Computed values

| Crystal | Space group | Case | Method | Remark | Result | observed |
|---|---|---|---|---|---|---|
| YRhInGa4 | P4/mmm | - | SevenNet-0 (machine-learned potential) | - | B0 79 GPa | - |
| Sr2Y2O5 | C2/m | - | DFT (PBEsol) | - | G_Hill 52.57 GPa; Hill-averaged Young's modulus 137.1 GPa; νH 0.304; longitudinal wave speed cL in a polycrystal 6.057 km s⁻¹; polycrystalline transverse sound velocity 3.216 km s⁻¹ | - |
| Na2AuCuSe2 | C2/m | - | SevenNet-0 (machine-learned potential) | - | lowest ω_opt(Γ) (< 0 if imaginary) 18.15 1/cm | - |
| GaBr2I | C2/m | pressurized to 2 GPa | HSE06+D3 | - | calculated electronic band gap 3.78 eV | - |
| LuH2I | R-3m | - | DFT-LDA | - | formation energy from the elements -1.11 eV atom⁻¹ | - |
| CuV2O4 | Fd-3m | - | r2SCAN+rVV10 | not the ground state | near-Fermi-level density of states (DOS, window half-width ≈ 0.4 eV) 0.591 states/eV per atom; spin polarisation in the vicinity of the Fermi level 98.66 %; maximum spin magnetic moment on a single atom 1.391 Bohr magnetons | - |
| RbCs2TeF | P4/mmm | - | hybrid DFT (HSE06) | - | formation energy from the elements -1.77 eV atom⁻¹ | - |
| CaGa2P2O7 | R32 | - | DFT (r2SCAN) | - | cell volume per atom 14.7 A^3/atom | - |
| SrCu2O4 | Pmna | - | PET-OMAD-S (machine-learned potential) | - | B0 75 GPa | - |
| chalcopyrite BeGeP2 | - | - | DFT (r2SCAN) | - | cell volume per atom 17.5 A^3/atom | - |
| Co2B | I4/mcm | ε_biax = +1.6% in the (001) plane, all other strains zero | DFT (r2SCAN) | - | net magnetic moment μ 0.91 μB per atom | unstrained Co2B (I4/mcm): saturation moment per atom = 0.5222 μB (single crystal, easy-axis spontaneous magnetization from Arrott-Belov plots) |
| ZrIr2Pd | P4/mmm | on the lattice of ZrIr2Ni | DFT (PBEsol) | - | near-Fermi-level density of states (DOS, window half-width ≈ 0.2 eV) 0.569 states/eV per atom; mean magnitude of the group velocity on the Fermi surface 5.463 10⁵ m/s; free-carrier plasma energy averaged over all directions 5.960 eV; intraband plasma frequency ωp (E ∥ ab) 6.239 eV; intraband plasma frequency ωp (E ∥ c) 5.359 eV; mean ρ0 × λ over crystal directions 8.854 10⁻¹⁶ Ω m² | - |
| Ba10LaEu | I4/mmm | - | MACE-MPA-0 (machine-learned potential) | - | formation energy from the elements 0.06 eV atom⁻¹ | - |
| Sc2SiGeSe6 | R3 | ε_biax = -4.5% in the (0001) plane, all other strains zero | rVV10 | without LO-TO splitting | maximum zone-center phonon frequency (no LO-TO splitting) 441 1/cm | - |
| CsPOBrCl3 | P1 | - | PET-OMAD-S (machine-learned potential) | - | lowest ω_opt(Γ) (< 0 if imaginary) 36.73 1/cm | - |
| Sr4N2HI | R-3m | - | PET-OMat-S (machine-learned potential) | without LO-TO splitting | maximum zone-center phonon frequency (no LO-TO splitting) 714 1/cm | - |
| AcHgO6I | P312 | - | r2SCAN+D3(BJ) | without LO-TO splitting | maximum zone-center phonon frequency (no LO-TO splitting) 714 1/cm | - |
| Al3GaO6 | Pc | -1% uniaxial strain along [010] | DFT (PBEsol) | without LO-TO splitting | maximum zone-center phonon frequency (no LO-TO splitting) 781 1/cm | - |
| CoNiGe4 | R-3m | at 5 GPa | DFT-LDA | - | near-Fermi-level density of states (DOS, window half-width ≈ 0.2 eV) 0.287 states/eV per atom | - |
| SrBe2P2 | I4/mmm | - | SOGGA11 | doubtful | average high-frequency dielectric constant 8.972; long-wavelength refractive index n∞ averaged over polarisation directions 2.995 | - |
| Ga5SbAs4 | I-4 | - | HISS | - | lowest ω_opt(Γ) (< 0 if imaginary) 92.31 1/cm | - |
| Au2ZnSiSe4 | I-4 | - | DFT (r2SCAN) | doubtful: the gap is so narrow that the bands may be inverted | CBM effective mass 0.05 m0 | - |
| TaNbRu | I4mm | - | HISS | - | cell volume per atom 16.3 A^3/atom | - |
| Ba2SrCaSe4 | P2/m | - | DFT (r2SCAN) | - | harmonic mean of the directional hole effective masses 0.533 m0 | - |
| Mg2YZn3 | P4/mmm | - | HSE12s | without LO-TO splitting | maximum zone-center phonon frequency (no LO-TO splitting) 244 1/cm | - |
| Ba2NCl | R-3m | - | PET-OMAD-S (machine-learned potential) | - | cell volume per atom 27.0 A^3/atom | - |
| BaZn2AlSn | Fmm2 | - | r2SCAN+D3(BJ) | - | cell volume per atom 23.6 A^3/atom | - |
| LuAgSeTe | R-3m | - | rMS-RPBEl | - | calculated electronic band gap 1.38 eV | - |
| IrWO4 | I41md | - | TPSS | doubtful: it includes the strain energy of another functional's geometry | formation energy from the elements -1.27 eV atom⁻¹ | - |
| In3Ga2P2As3 | C2 | - | DFT (r2SCAN) | - | mean bond length between the As site and its 4 nearest neighbours 2.550 Å | - |
| Ge3Si4 | R3m | - | DFT (PBEsol) | - | lowest ω_opt(Γ) (< 0 if imaginary) 44.85 1/cm; mean κ_lat (T = 300 K) 39.14 W/(m K); lattice thermal conductivity κ⊥ (normal to c) at 300 K 47.72 W/(m K); κL along the c axis at 300 K 21.98 W/(m K); average lattice thermal conductivity of the isotopically pure crystal at 300 K 44.44 W/(m K) | - |
| BaMgCu2P2 | P-3m1 | - | DFT (PBEsol) | - | B0 80 GPa | - |